{"compound": "Cs6OCl4", "space_group": "No. 167", "system": "+1% (0001) biaxial strain", "method": "MACE-MPA-0 (machine-learned potential)", "energy relative to the unstrained cell [meV/atom]": 0.609, "mean in-plane stress, positive in tension [GPa]": 0.238}
{"compound": "alpha-MgCl2", "space_group": "No. 166", "system": "-1.2% (0001) biaxial strain", "method": "HSE06@PBE", "computed smallest direct gap [eV]": 7.142, "experiment": "unstrained MgCl2 (R-3m): band gap 7.5 eV (estimated from Cl K X-ray emission and absorption spectra)"}
{"compound": "ScGaN2", "space_group": "No. 156", "system": "in the ScInN2 lattice", "method": "mBJ", "computed smallest direct gap [eV]": 2.439}
{"compound": "Sn2SSe", "system": "2D sheet, uniaxial strain ε_xx = +2.4%, x ∥ shortest lattice vector", "method": "PET-OMAD-S (machine-learned potential)", "energy relative to the unstrained cell [meV/atom]": 1.876, "uniaxial stress, positive in tension [N/m]": 0.585}
{"compound": "Si6C5", "space_group": "C2/m", "method": "DFT-PBE", "density of states within about 0.4 eV of the Fermi level [states/eV per atom]": 0.235}
{"compound": "TeMoSe6", "space_group": "No. 25", "method": "DFT-PBE", "density of states within about 0.2 eV of the Fermi level [states/eV per atom]": 0.643}
{"compound": "Y2ScInN4", "space_group": "No. 160", "method": "DFT-PBE", "lattice constant a [Å]": 3.387, "lattice constant c [Å]": 32.60, "density [g/cm³]": 6.054, "mean distance to the nearest neighbour [Å]": 2.359, "shortest distance from Sc to its first shell of neighbours [Å]": 2.288, "longest distance from Sc to its first shell of neighbours [Å]": 2.354}
{"compound": "NaLiMn3O6", "space_group": "No. 5", "method": "r²SCAN+rVV10", "net moment [μB/atom]": 0.5}
{"compound": "TiTaC2", "space_group": "No. 59", "system": "sheared by +4.5% between the [001] and [100] axes", "method": "rev-vdW-DF2", "computed band gap [eV]": 0.0}
{"compound": "HfSnO4", "space_group": "P-4m2", "method": "SevenNet-l3i5+D3(BJ) (machine-learned potential)", "energy of formation [eV/atom]": -2.6}
{"compound": "TiCrAlC", "space_group": "No. 156", "system": "-3% axial strain in the [0001] direction", "method": "DFT-PBEsol", "density of states within about 0.4 eV of the Fermi level [states/eV per atom]": 0.602, "energy relative to the unstrained cell [meV/atom]": 9.566, "uniaxial stress, positive in tension [GPa]": -8.225}
{"compound": "SrPbTa2O6", "space_group": "No. 225", "method": "SevenNet-l3i5 (machine-learned potential)", "energy of formation [eV/atom]": -2.5}
{"compound": "B20 NiSi", "space_group": "No. 198", "system": "-1.5% axial strain in the [110] direction", "method": "LDA (VWN)", "density of states within about 0.2 eV of the Fermi level [states/eV per atom]": 0.339}
{"compound": "In2GaSeS3", "space_group": "No. 156", "system": "external pressure of 6 GPa", "method": "DFT (LDA)", "density of states within about 0.2 eV of the Fermi level [states/eV per atom]": 0.450}
{"compound": "Co2Ni2GeSi3", "space_group": "Pm", "system": "-4.5% biaxial strain in the (100) plane", "method": "DFT-PBEsol", "volume [Å³/atom]": 11}
{"compound": "AlB5P6", "space_group": "No. 187", "method": "PBE+D3(BJ)", "density [g/cm³]": 2.144, "mean distance to the nearest neighbour [Å]": 1.939, "lattice constant a [Å]": 3.358, "lattice constant c [Å]": 21.16, "mean distance from the P site to its 3 nearest neighbours [Å]": 1.939}
{"compound": "NiTe", "space_group": "No. 194", "system": "in the PdTe lattice", "method": "DFT-r2SCAN", "density of states within about 0.2 eV of the Fermi level [states/eV per atom]": 0.755, "mean Fermi velocity [10⁵ m/s]": 4.244, "spin polarisation near the Fermi level [%]": -2.30, "largest spin moment on one atom [μB]": 0.160}
{"compound": "H2InFeO4", "space_group": "Pm", "method": "MACE-MPA-0 (machine-learned potential)", "remark": "not the ground state; without LO-TO splitting", "top optical phonon [cm-1]": 2678}
{"compound": "Cs2Sc2SO3", "space_group": "No. 166", "method": "DFT (LDA)", "shear modulus (Hill average) [GPa]": 12.04, "Young's modulus (Hill average) [GPa]": 33.69, "elastic constant C11 [GPa]": 82.21, "elastic constant C12 [GPa]": 43.50, "elastic constant C13 [GPa]": 42.41}
{"compound": "YGaAlN3", "space_group": "No. 4", "system": "+1.6% axial strain in the [010] direction", "method": "HSE06@PBE", "computed band gap [eV]": 3.9}
{"compound": "K2PtH4", "space_group": "I4/mmm", "method": "MACE-MPA-0 (machine-learned potential)", "volume [Å³/atom]": 19}
{"compound": "In2AlGaO6", "space_group": "No. 146", "system": "external pressure of 9 GPa", "method": "DFT-PBEsol", "lattice constant a [Å]": 5.152, "lattice constant c [Å]": 13.25, "density [g/cm³]": 6.906, "mean distance to the nearest neighbour [Å]": 1.932, "shortest distance from Al to its first shell of neighbours [Å]": 1.867, "longest distance from Al to its first shell of neighbours [Å]": 1.950}
{"compound": "Ga4AsSb3", "space_group": "No. 38", "method": "DFT-PBEsol", "volume [Å³/atom]": 27}
{"compound": "AgCrSSe", "space_group": "No. 160", "method": "LDA+U", "computed band gap [eV]": 0.3}
{"compound": "NbWGeSi3", "space_group": "Cm", "method": "MACE-MPA-0 (machine-learned potential)", "remark": "without LO-TO splitting", "top optical phonon [cm-1]": 356}
{"compound": "Cd5Ge3O8", "space_group": "Cm", "method": "HSE03", "computed smallest direct gap [eV]": 1.817}
{"compound": "ZrTiSi4", "space_group": "No. 38", "system": "external pressure of 8 GPa", "method": "DFT-PBEsol", "lattice constant a [Å]": 3.562, "lattice constant b [Å]": 3.542, "lattice constant c [Å]": 13.65, "density [g/cm³]": 4.847, "mean distance to the nearest neighbour [Å]": 2.494, "shortest distance from Zr to its first shell of neighbours [Å]": 2.623}
{"compound": "TaPtSe4", "space_group": "P2/m", "method": "r²SCAN+rVV10", "density of states within about 0.2 eV of the Fermi level [states/eV per atom]": 0.539}
{"compound": "ReO3-type WO3", "method": "DFT-PBE", "bulk modulus [GPa]": 232, "experiment": "WO3 (P21/c): bulk modulus 27 GPa"}
{"compound": "Zn2Al2O5", "space_group": "P63/mmc", "system": "-3% biaxial strain in the (10-10) plane", "method": "rigid-ion Morse (force field)", "energy relative to the unstrained cell [meV/atom]": 10.38, "mean in-plane stress, positive in tension [GPa]": -5.443}
{"compound": "YHF", "space_group": "F-43m", "method": "optB86b-vdW", "volume [Å³/atom]": 13}
{"compound": "PtHgSe2", "space_group": "No. 12", "method": "DFT-PBE", "energy of formation [eV/atom]": -0.3}